Computed values

formula  space group  case  functional  remark  result  experimental value
tetragonal TbPt2Si2  No. 139  -  DFT (LDA)  -  density of states within about 0.2 eV of the Fermi level 2.747 states/eV per atom; spin polarisation near the Fermi level -79.72 %; largest spin moment on one atom 5.820 μB  -
monoclinic Ti3NbFe  No. 12  at p = 2 GPa  OFR2  -  calculated band gap 0.0 eV  -
monoclinic Ti2Mo5  No. 12  -  DFT (r2SCAN)  -  density of states within about 0.2 eV of the Fermi level 0.728 states/eV per atom  -
rhombohedral SrBi2PbO6  No. 146  -  DFT (r2SCAN)  -  volume 16 Å³/atom  -
triclinic C7H5Cl2NO2  No. 2  -  rVV10  -  lowest optical phonon at the zone centre (negative if imaginary) 35.50 cm⁻¹  -
monoclinic La4AlSiNO8  No. 14  -  hybrid DFT (HSE06)  -  volume 16 Å³/atom  -
orthorhombic In3AlAs4  No. 65  -  DFT-PBEsol  -  calculated band gap 0.0 eV  -
SrPdF5  Immm  -  SevenNet-0 (machine-learned potential)  doubtful: it relaxed to a cell whose proportions differ from the given one's by over 8%; without LO-TO splitting  highest zone-center phonon 508 cm-1  -
tetragonal Ca2OS  No. 122  -  DFT-PBEsol  -  volume 20 Å³/atom  -
In3Ga2P2As3  Imm2  -3.6% biaxial strain in the (010) plane  hybrid DFT (HSE06)  -  calculated band gap 1.0 eV  -
monoclinic NiAlCl6  No. 12  -  r2SCAN+rVV10  -  formation energy -1.3 eV/atom  -
monoclinic Nb4W2Si3Ge  No. 8  -  DFT (r2SCAN)  -  density 9.601 g/cm³; mean distance to the nearest neighbour 2.521 Å; lattice constant a 13.22 Å; lattice constant b 7.094 Å; lattice constant c 9.348 Å; β of the conventional cell 135.0 °  -
Ca2ZnSb2  C2/m  -  SevenNet-l3i5 (machine-learned potential)  -  shear modulus (Hill average) 12.33 GPa; Young's modulus (Hill average) 33.23 GPa; Poisson's ratio (Hill average) 0.347; longitudinal speed of sound in a polycrystal 3.356 km/s; transverse speed of sound in a polycrystal 1.625 km/s; elastic Debye temperature 179.8 K  -
orthorhombic Cs2Te3  No. 36  under uniaxial strain of +1% in the [100] direction  DFT (r2SCAN)  -  electron effective mass 0.42 m_e  -
hexagonal TiCr2AlC2  No. 194  at p = 20 GPa  DFT (r2SCAN)  doubtful  volume 10 Å³/atom  -
tetragonal Mn5Pt3  No. 123  -  DFT-PBEsol  doubtful  density of states within about 0.2 eV of the Fermi level 0.969 states/eV per atom; spin polarisation near the Fermi level -22.53 %; largest spin moment on one atom 3.149 μB  -
tetragonal RuCuAl3  No. 107  -  PBEsol+DMFT  -  largest lasting moment of a d shell in the paramagnet 0.055 μB; largest instantaneous moment of a d shell 1.366 μB; mass enhancement of the quasiparticles 1.040  -
trigonal Cd3Hg3SSe5  No. 156  -  PET-OMat-S+D3(BJ) (machine-learned potential)  -  lowest optical phonon at the zone centre (negative if imaginary) 16.29 cm⁻¹  -
bcc Ar  Im-3m  -  HSE06+D3  -  density 1.549 g/cm³  Ar (solid, Fm-3m): density 1636 kg/m³
cubic ZrCo5  No. 216  -  MACE-MPA-0 (machine-learned potential)  -  longitudinal speed of sound in a polycrystal 5.711 km/s; transverse speed of sound in a polycrystal 2.823 km/s; elastic Debye temperature 403.6 K  -
orthorhombic GeSi5  No. 21  +1.5% isotropic strain within the (001) plane  GFN1-xTB (tight binding)  -  hole mass (harmonic mean over directions) 0.395 m_e; energy relative to the unstrained cell 3.881 meV/atom; mean in-plane stress, positive in tension 1.812 GPa  -
orthorhombic Ta3NbN4  No. 44  -0.5% isotropic strain within the (010) plane  DFT (r2SCAN)  -  volume 11 Å³/atom  -
monoclinic La4PdAuSn8  No. 8  -  hybrid DFT (HSE06)  doubtful: it includes the strain energy of another functional's geometry  formation energy -0.8 eV/atom  -
RaAg2SiSe4  I222  -  DFT-PBEsol  -  volume 26 Å³/atom  -
C14H8S2  P21/c  on the lattice of C14H8Se2  HSE06+D3(BJ)  -  calculated smallest direct gap 3.491 eV; shear modulus (Hill average) 3.14 GPa; Young's modulus (Hill average) 8.17 GPa; Poisson's ratio (Hill average) 0.301  unstrained C14H8S2 (P21/c): optical gap 3.25 eV (powder, absorption edge in diffuse reflectance)
VPd6In  P4/mmm  at 5 GPa  DFT-PBEsol  -  volume 14 Å³/atom  -
trigonal SnMg7S6Se2  No. 156  -  DFT (r2SCAN)  -  hole mass (harmonic mean over directions) 3.756 m_e  -
orthorhombic Zr4N3  No. 65  +2.4% isotropic strain within the (001) plane  DFT (r2SCAN)  -  longest distance from N to its first shell of neighbours 2.348 Å; strain normal to the (001) plane -1.566 %  -
rhombohedral Sc2MnZrO6  No. 146  -  DFT (r2SCAN)  -  magnetic moment 0.5 μB/atom  -
tetragonal Sc5SiTe4  No. 87  -  PET-OMAD-S (machine-learned potential)  -  lowest optical phonon at the zone centre (negative if imaginary) 59.90 cm⁻¹  -
cubic DyAgCu4  No. 216  -2% isotropic strain within the (111) plane  DFT-PBEsol  doubtful  density of states within about 0.2 eV of the Fermi level 1.411 states/eV per atom; spin polarisation near the Fermi level -63.79 %  -
cubic Pb2FeSbO6  No. 225  -  DFT-PBEsol  not the ground state  volume 13 Å³/atom  -